First-principles data

formula  symmetry  system  method  remark  result  measured
HfMo2Si6  C222, #21  -  DFT (PBEsol)  doubtful: the average over energy may be far from the value at the Fermi level itself, and can even change the other way  electronic DOS in a window of about ±0.2 eV centered on the Fermi energy 0.284 states/eV per atom  -
MgHgS2  R3m, #160  -  DFT (PBE)  doubtful  length of lattice vector c 20.12 Å  -
Ca2PbZrO6  Fm-3m, #225  -  DFT (PBEsol)  -  minimum optical phonon frequency ω_min at the Γ point (imaginary modes negative) -239.2 cm^-1  -
CdZnS2  Ima2, #46  ε_biax = -4.5% in the (100) plane  r2SCAN meta-GGA  -  atomic volume 21.4 Å^3/atom  -
Al4PAs2Sb  P3m1, #156  -  DFT-LDA  -  hole effective mass mh* harmonically averaged over directions 0.276 m₀  -
Pb2GeSi5  Cm  -3% uniaxial strain along [010]  r2SCAN+rVV10  -  electronic DOS in a window of about ±0.2 eV centered on the Fermi energy 0.075 states/eV per atom  -
hafnium digermanide  Cmcm, #63  -  DFT (PBEsol)  -  unit-cell parameter a 3.784 Å; cell parameter along the b axis 14.73 Å; length of lattice vector c 3.760 Å; density ρ 10.26 g cm⁻³; mean nearest-neighbour distance 2.672 Å; minimum first-shell distance around Ge 2.609 Å  a = 3.815, b = 15.004, c = 3.78 Å (diffraction, on the paper's own axes)
cubic magnesium stannide  -  -  PBE+D3  -  electronic DOS in a window of about ±0.2 eV centered on the Fermi energy 0.081 states/eV per atom  -
RuCo2NiSi8  Cmmm, #65  under 10 GPa  DFT (PBEsol)  -  unit-cell parameter a 7.479 Å; cell parameter along the b axis 10.80 Å; length of lattice vector c 3.725 Å; density ρ 5.543 g cm⁻³; mean nearest-neighbour distance 2.275 Å; minimum first-shell distance around Si 2.243 Å  -
CsNiSnF7  Cmcm  -  PBE+U  -  formation enthalpy -2.72 eV per atom  -
Hg4CdSeTe4  I-4, #82  -  HSE03  -  theoretical band gap Eg 0.00 eV  -
cubic cesium silver indium bromide  -  -  PBE+D3  -  atomic volume 34.8 Å^3/atom  -
GaPS2Se2  P2/m, #10  -  DFT (PBEsol)  -  electronic DOS in a window of about ±0.2 eV centered on the Fermi energy 0.324 states/eV per atom  -
cuprous aluminum tetrachloride  P2/m, #10  -  PET-OMAD-S+D3(BJ) (machine-learned potential)  -  formation enthalpy -1.17 eV per atom  -
WMoN2  Pmm2, #25  uniaxial strain ε = +1.5% along [010]  SevenNet-l3i5 (machine-learned potential)  -  minimum optical phonon frequency ω_min at the Γ point (imaginary modes negative) 32.85 cm^-1  -
WSnSSe3  P3m1, #156  -  MS2  doubtful: it includes the strain energy of another functional's geometry  formation enthalpy -0.24 eV per atom  -
MgSiAs2O8  Amm2, #38  uniaxial strain ε = -1% along [010]  HSE06@PBE  -  theoretical Eg (direct) 4.367 eV  -
HgZn3Se4  P3m1, #156  -  r2SCAN meta-GGA  without LO-TO splitting  maximum zone-center phonon frequency (no LO-TO splitting) 234 cm^-1  -
Hf2Zr3S10  R-3m, #166  -  DFT (PBE)  -  atomic volume 20.3 Å^3/atom  -
cadmium oxide  F-43m, #216  ε_biax = -1.5% in the (001) plane  PBEsol0  -  theoretical band gap Eg 1.56 eV  unstrained CdO (Fm-3m): optical gap 2.5 eV
Cd4Mg2SeS5  P3m1, #156  -  DFT (PBEsol)  without LO-TO splitting  maximum zone-center phonon frequency (no LO-TO splitting) 369 cm^-1  -
LuIn3  Pm-3m, #221  -  DFT (PBEsol)  -  unit-cell parameter a 4.526 Å; density ρ 9.301 g cm⁻³; mean nearest-neighbour distance 3.201 Å  a = 4.553 Å (diffraction)
cubic potassium antimonide  Fm-3m, #225  -  optB88-vdW  -  theoretical Eg (direct) 0.870 eV  band gap 1.4 eV (cubic, p-type photocathode)
K6Si2O7  P21/c, #14  under 16 GPa  r2SCAN meta-GGA  -  unit-cell parameter a 5.890 Å; cell parameter along the b axis 8.459 Å; length of lattice vector c 10.03 Å; density ρ 3.240 g cm⁻³; mean nearest-neighbour distance 1.953 Å; minimum first-shell distance around K 2.425 Å  -